When a neutral S vacancy (V_S) (next to 2 Hf and 1 Sn) in a sheet of SnHf₃Se₂S₆ (36-atom simulation cell) is calculated with DFT-PBEsol, the E_vac − E_VBM is 5.85 eV.
We ran DFT-PBE on the (11-20) surface of CoCu in P-6m2 (7.4 Å film) (remark: doubtful: it includes the strain energy of another functional's geometry) and found that its surface energy γ is 2.42 J/m2.
When α-quartz silica(0001) in P3₂21 (thickness t = 9.1 Å) is calculated with HSE06@PBE, the theoretical direct band gap is 5.702 eV. As measured, bulk SiO2 (P42/mnm) has an optical gap of 8.75 eV (single crystal, 290 K, optical absorption threshold).
We ran DFT (r2SCAN) on tetragonal ordered KAl₀.₅In₀.₅Te₂ in I-42m and found that its hole eff. mass (directional harmonic avg.) is 0.618 m₀.
We ran DFT-PBE on rhombohedral Ti₂AlCuO₆ in R3 and found that its lattice parameter a is 5.054 Å, its lattice constant c is 13.63 Å, its theoretical density is 4.664 g cm⁻³, its average nearest-neighbor distance ⟨dNN⟩ is 1.909 Å and its average distance between Ti and its 6 nearest neighbours is 2.005 Å.
We ran SevenNet-0+D3(BJ) (machine-learned potential) on gallium antimonide(1 1 0) (thickness t = 10.7 Å) and found that its surface energy γ is 0.59 J/m2.
We ran vdW-DF-cx on a sheet of C in R-3m (1 layer) and found that its vacuum work function is 4.42 eV. In the lab, C (graphene, P63/mmc) shows a work function of 4.6 eV (monolayer).
We ran DFT-PBE on a neutral P vacancy (V_P) in tetragonal Al₃PAs₂ in I-4m2 (30-atom host supercell, chemical potentials taken from the elemental phases) (remark: doubtful: it includes the strain energy of another functional's geometry) and found that its defect formation energy is 4.23 eV.